Simulation summary

According to RPA@r2SCAN, tetragonal magnesium metaborate (space group I4/m) has an E_f of -2.62 eV per atom.
At the r2SCAN+rVV10+SOC level, triclinic C18H14O2Se2 (space group P-1) (biaxially strained by -1.5% in the (010) plane) (remark: doubtful) shows a directionally averaged hole effective mass (harmonic mean) of 1.222 mₑ.
At the DFT (PBEsol) level, NiAs-type PtSn (space group P63/mmc) shows a C13 of 96.51 GPa, a C33 of 307.5 GPa, a C44 of 64.80 GPa, a Voigt-Reuss-Hill Poisson ratio ν_VRH of 0.355, a polycrystalline P-wave velocity of 4.029 km/s and an isotropic aggregate VS of 1.911 km/s.
At the EAM (force field) level, tetragonal Ag4Cu3Al (space group I4/mmm) (uniaxial strain ε = +3.6% along [001]) shows a strain energy per atom of 3.450 meV per atom and a uniaxial stress (tension positive) of 2.102 GPa.
According to DFT (r2SCAN), monoclinic Y4SnSbS2 (space group P2/m) (biaxially strained by -1.6% in the (010) plane) has a unit cell dimension a of 7.092 Å, a cell parameter along the b axis of 4.218 Å, a unit cell dimension c of 7.119 Å, a mass per unit volume of 5.461 g cm⁻³, an average nearest-neighbor distance of 2.865 Å and a shortest S nearest-neighbour distance of 2.816 Å.
According to DFT (r2SCAN), orthorhombic MnCo3Al2 (space group Cmmm) (at a pressure of 8 GPa) has a DOS near EF (about ±0.2 eV) of 0.425 states/eV per atom, a DOS spin polarization near EF of 50.81 % and a maximum spin magnetic moment on a single atom of 2.873 μ_B.
At the hybrid DFT (HSE06) level, LiAgSc2Se4 (space group I-4) shows a calculated energy gap of 2.82 eV.
At the WC level, rhombohedral Sc3AlO6 (space group R3) shows a conduction-band effective mass of 2.33 mₑ.
According to DFT (PBEsol), Ga2Al5Sb7 (space group R3m) (-1% biaxial strain in the (0001) plane) has a directionally averaged hole effective mass (harmonic mean) of 0.127 mₑ, a strain energy per atom of 2.209 meV per atom and a direction-averaged in-plane stress σip (positive for tension) of -1.201 GPa.
According to optB88-vdW, tetragonal V2CoNiSi2 (space group P-4m2) (biaxially strained by +1% in the (001) plane) (remark: doubtful) has a net magnetic moment μ of 0.11 Bohr magnetons per atom.
At the MS2 level, GeSc2S4 (space group Cccm) shows a calculated energy gap of 1.16 eV.
According to DFT (PBEsol), Cd6S2SeTe3 (space group Cm) (-1% biaxial strain in the (001) plane) (remark: doubtful: the gap is so narrow that the bands may be inverted) has a directionally averaged hole effective mass (harmonic mean) of 0.117 mₑ.
At the BLYP level, cubic TaCoNiGa (space group F-43m) shows a mean atomic volume of 13.8 Å³/atom.
At the DFT (PBEsol) level, rhombohedral NiCdF6 (space group R-3) (uniaxial ε_[0001] = +2%, ε⊥ = 0) shows a strain energy per atom of 0.459 meV per atom and a uniaxial stress (tension positive) of 1.483 GPa.
At the r2SCAN+D4 level, monoclinic ordered CuIn0.5Al0.5O2 (space group P2/m) (biaxially strained by -1% in the (100) plane) shows a directionally averaged hole effective mass (harmonic mean) of 1.166 mₑ.
According to DFT (r2SCAN), tetragonal TiSnN2H2 (space group P4mm) has a mass per unit volume of 5.107 g cm⁻³, an average nearest-neighbor distance of 2.113 Å, a unit cell dimension a of 3.592 Å, a unit cell dimension c of 4.955 Å and a ⟨d⟩ from the Sn site to its 8 NNs of 2.216 Å.
At the DFT (r2SCAN) level, TiNbN2 (space group P4/mmm) (-1.6% biaxial strain in the (001) plane) shows a strain component in the direction normal to (001) of 0.855 %.
At the hybrid DFT (HSE06) level, orthorhombic In2B2NAs3 (space group Amm2) (remark: doubtful: it relaxed to a cell whose proportions differ from the given one's by over 8%) shows a DOS near EF (about ±0.2 eV) of 0.248 states/eV per atom.
At the DFT (PBEsol) level, delafossite silver aluminate (space group R-3m) shows a mean atomic volume of 11.0 Å³/atom. When AgAlO2 (P63/mmc) is measured, the volume is 11.09 Å³/atom (diffraction).
At the hybrid DFT (HSE06) level, monoclinic ordered Ba0.5Ca0.5SrZnBi2 (space group Cm) shows a calculated energy gap of 0.28 eV.
According to DFT (PBEsol), tetragonal BiSbTe (space group P4/nmm) has a lowest optical phonon frequency at Γ (imaginary shown as negative) of -33.30 1/cm.
According to hybrid DFT (HSE06), SnVF5 (space group Immm) (spins alternating (001) planes) has a maximum spin magnetic moment on a single atom of 1.634 μ_B.
At the SevenNet-l3i5 (machine-learned potential) level, rhombohedral Ti2Co3Al2 (space group R3m) (remark: without LO-TO splitting) shows an ω_max(Γ) of 439 1/cm.
At the OFR2 level, monoclinic MnS6F2 (space group C2/m) shows a conduction-band effective mass of 0.87 mₑ.
At the mBEEF level, orthorhombic C4H16Cl6N2Pt (space group Immm) (uniaxial ε_[100] = -2.4%, ε⊥ = 0) (remark: doubtful) shows a directionally averaged hole effective mass (harmonic mean) of 4.978 mₑ.
At the DFT (r2SCAN) level, orthorhombic Cr5Fe (space group Cmmm) (remark: doubtful) shows an average nearest-neighbor distance of 2.511 Å, a unit cell dimension a of 4.123 Å, a cell parameter along the b axis of 12.36 Å and a unit cell dimension c of 2.945 Å.
At the DFT (LDA) level, monoclinic lutetium pyrosilicate (space group C2/m) (at a pressure of 1.5 GPa) shows a calculated smallest valence-to-conduction band gap at the same k-point of 4.547 eV. Measurements on Lu2Si2O7 (C2/m) at ambient pressure find an optical gap of 7.15 eV (10 K, exciton peak in synchrotron VUV luminescence excitation).
According to PET-OMat-S (machine-learned potential), monoclinic Sb2InSe4Cl (space group C2/m) (remark: doubtful: it relaxed to a cell whose proportions differ from the given one's by over 8%) has a G_VRH of 11.77 GPa, a Hill Young's modulus EH of 30.35 GPa, a Voigt-Reuss-Hill Poisson ratio ν_VRH of 0.289, a polycrystalline P-wave velocity of 2.762 km/s, an isotropic aggregate VS of 1.504 km/s and an elastic Debye temperature θD of 163.9 K.
At the PET-OMAD-S (machine-learned potential) level, tetragonal Cd6LaSc (space group P4/mmm) shows a bulk modulus K of 58 GPa.
According to HISS, monoclinic ordered Cu2Al0.5In0.5S3 (space group Cm) (uniaxial strain ε = -2% along [001]) has a DOS near EF (about ±0.4 eV) of 0.380 states/eV per atom, a strain energy per atom of 1.652 meV per atom and a uniaxial stress (tension positive) of -1.366 GPa.
At the DFT (PBEsol) level, hexagonal FeNi7 (space group P-6m2) shows a net magnetic moment μ of 0.88 Bohr magnetons per atom.
According to PBE0@PBE, SnGe3Se3Te (space group Pm) (+2.4% biaxial strain in the (001) plane, other dimensions held) has a calculated energy gap of 1.81 eV.